Q: What does DFT (PBEsol) give for ScGa4AlN6 (P3m1)?
A: The static dielectric constant is 10.9.

Task: estimate the DD-r2SCANH result for r-BN (R3m, rhombohedral) (pressurized to 4.5 GPa).
Answer: calculated band gap 6.07 eV
In the lab, BN (3-layer polytype, R3m) at ambient pressure shows an optical gap of 5.95 eV (8 K, micro-photoluminescence).

Q: What does HSE12s give for tetragonal WSc (P4/nmm, tetragonal)?
A: The density of states within about 0.2 eV of the Fermi level is 0.652 states/eV per atom and the mean Fermi velocity is 3.511 10⁵ m/s.

Task: estimate the BLYP result for monoclinic KIBr (C2/m, monoclinic) (remark: doubtful).
Answer: hole mass (harmonic mean over directions) 2.462 m_e, highest zone-centre vibration of the computed cell 163.2 cm⁻¹ and energy of mixing from KBr2 and KI2 in the C2/m structure -36.87 meV/atom

Task: estimate the HSE06 hybrid DFT result for hexagonal ZnIrNb (P-6m2, hexagonal).
Answer: formation energy -0.42 eV per atom

Task: estimate the DFT (PBEsol) result for rhombohedral CrPbF6 (R-3, rhombohedral).
Answer: density 5.051 g/cm³, mean distance to the nearest neighbour 1.905 Å, lattice constant c 14.74 Å and mean distance from the Pb site to its 6 nearest neighbours 2.447 Å

Task: estimate the r2SCAN meta-GGA result for monoclinic VTa2N3 (Cm, monoclinic) (with the lattice vectors of Ta2NbN3).
Answer: mean distance to the nearest neighbour 2.198 Å and mean distance from the V site to its 6 nearest neighbours 2.220 Å

Q: What does sX-LDA give for LiSbTe2 (P4mm) (remark: doubtful: the gap is so narrow that the bands may be crossed or inverted)?
A: The calculated smallest direct gap is 0.059 eV.

Q: What does DFT (PBEsol) give for tetragonal BeBa2N2 (I4/mmm, tetragonal) (under uniaxial strain of +0.75% in the [100] direction) (remark: doubtful)?
A: The mean electronic relative permittivity is 6.738 and the long-wavelength refractive index (mean over directions) is 2.596.

Task: estimate the DFT-LDA result for trigonal GeSiC (P3m1, trigonal).
Answer: volume 13.5 Å³ per atom

Q: What does GFN1-xTB (tight binding) give for Al4P2AsSb (I-42m)?
A: The elastic constant C44 is 37.03 GPa, the Poisson's ratio (Hill average) is 0.314, the Vickers hardness (empirical estimate) is 4.481 GPa, the longitudinal speed of sound in a polycrystal is 5.640 km/s, the transverse speed of sound in a polycrystal is 2.940 km/s and the elastic Debye temperature is 348.7 K.

Task: estimate the HSE06 hybrid DFT result for trigonal BiCdLiF6 (P3, trigonal).
Answer: calculated band gap 6.02 eV

Task: estimate the MACE-MPA-0 (machine-learned potential) result for rhombohedral In4SiGe3O14 (R-3m, rhombohedral).
Answer: shear modulus (Hill average) 78.87 GPa, Young's modulus (Hill average) 208.5 GPa, highest zone-centre vibration of the computed cell 781.3 cm⁻¹, Poisson's ratio (Hill average) 0.322, longitudinal speed of sound in a polycrystal 6.751 km/s and transverse speed of sound in a polycrystal 3.461 km/s

Task: estimate the DFT (PBEsol) result for monoclinic Rb3CsBr8 (Cm, monoclinic).
Answer: volume 41.0 Å³ per atom

Task: estimate the DFT (PBEsol) result for rhombohedral Zn3Cd2SSe4 (R3m, rhombohedral) (biaxially strained by -1.5% in the (11-20) plane).
Answer: lowest optical phonon at the zone centre (negative if imaginary) 26.73 cm⁻¹

Q: What does r2SCAN-L give for trigonal PtVS2Se2 (P3m1, trigonal) (remark: doubtful: it includes the strain energy of another functional's geometry)?
A: The formation energy is -0.61 eV per atom.